formula  space group  case  theory  remark  result  measured
half-Heusler LiZnP(110) surface  -  10.2 Å film  WC  -  calculated VBM–CBM gap 1.08 eV  bulk LiZnP (half-Heusler, F-43m): band gap = 2.04 eV
Fe3Ni2 intermetallic  C2/m  (001)-oriented surface, 16.5 Å film  r2SCAN+rVV10  doubtful: it includes the strain energy of another functional's geometry  surface energy 2.78 J/m²  -
indium gallium sulfide In5GaS6  -  germanium-on-indium substitution (site 2 of 3) in a sheet, 1 in 15  PBEsol  doubtful  net magnetic moment of the simulation cell (spin only) 0.500 μB; largest local magnetic moment (spin contribution) 0.064 μB  -
lithium rhodium arsenide LiRh2As  Fm-3m  cobalt-on-rhodium substitution, 1 in 16  PET-OMat-S (machine-learned potential)  -  substitution energy E_sub 0.70 eV  -
aluminum indium oxide AlInO3  R3c  (11-20)-oriented surface, 5.2 Å film  LDA  -  E_vac − E_VBM 6.75 eV  -
tetradymite-type Sb2SeTe2  R-3m  neutral vacant antimony site, under +2% of biaxial strain in the (0001) plane, 35-atom cell, from the pure elements  PBE+D3(BJ)  -  energy of formation 2.02 eV  -
CSi3(11-20) surface  P3m1  5.1 Å film  PBE+D3(BJ)  -  electron work function 5.14 eV  -
cobalt nickel silicide CoNi4Si10  I4/mmm  -  PBE  -  electronic density of states near the Fermi level (within about 0.4 eV) 0.251 states/eV per atom  -
C11b WSi2(110) surface  -  11.3 Å film  r2SCAN+SOC  -  electronic density of states near the Fermi level (within about 0.2 eV) 0.383 states/eV per atom  -
titanium nickel silicide TiNiSi2  Pmn2_1  (100)-oriented surface, 7.6 Å film  PBEsol  -  electronic density of states near the Fermi level (within about 0.2 eV) 0.462 states/eV per atom  -
sodium mercury oxide Na2HgO2  I4/mmm  -  PBE  -  V/N 16.2 A^3/atom  volume = 15.58 Å³/atom (diffraction)
Pb2ZrTiO6  Amm2  (010) surface, 16.0 Å film  revPBE  -  E_vac − E_VBM 5.31 eV  -
In2AlAs2Sb(11-20) surface  P3m1  8.6 Å film  r2SCAN  -  mean nearest-neighbour (NN) spacing 2.583 Å; slab thickness between the outermost nuclei 7.655 Å; shortest interatomic distance 2.458 Å  -
MgZnSSe(11-20) surface  P3m1  10.1 Å film  PBE  -  calculated VBM–CBM gap 2.44 eV  -
Zn3CdTe2Se2  Fmm2  -  r2SCAN  -  incompressibility 53 GPa  -
TiMo2 intermetallic  Fmmm  (001)-oriented surface, 13.1 Å film  r2SCAN  doubtful: it includes the strain energy of another functional's geometry  surface energy 2.75 J/m²  -
delta-WN(11-20) surface  P-6m2  5.7 Å film  PBE  doubtful: it includes the strain energy of another functional's geometry  surface energy 1.67 J/m²  -
Hf4CN(100) surface  Cmmm  7.6 Å film  PBE  -  surface energy 2.38 J/m²  -
CaFe2PAs  I4mm  -  PBEsol  -  electronic density of states near the Fermi level (within about 0.4 eV) 0.547 states/eV per atom  -
BiSb3Se2Te4  Cm  -  LDA  doubtful: it includes the strain energy of another functional's geometry  formation energy -0.20 eV atom⁻¹  -
orthorhombic PtSi(010) surface  Pnma  3.6 Å film  MACE-MPA-0 (machine-learned potential)  -  surface energy 1.13 J/m²  -
Ag2CuAl2 intermetallic  Immm  (010)-oriented surface, 3.9 Å film  LDA  doubtful: it includes the strain energy of another functional's geometry  surface energy 1.41 J/m²  -
zinc-blende FeN(110) surface  F-43m  5.9 Å film  PBEsol  doubtful  surface energy 1.62 J/m²  -
B3SbAs2  Imm2  (010) surface, 15.7 Å film  r2SCAN  -  mean nearest-neighbour (NN) spacing 2.097 Å; slab thickness between the outermost nuclei 14.37 Å; shortest interatomic distance 2.067 Å  -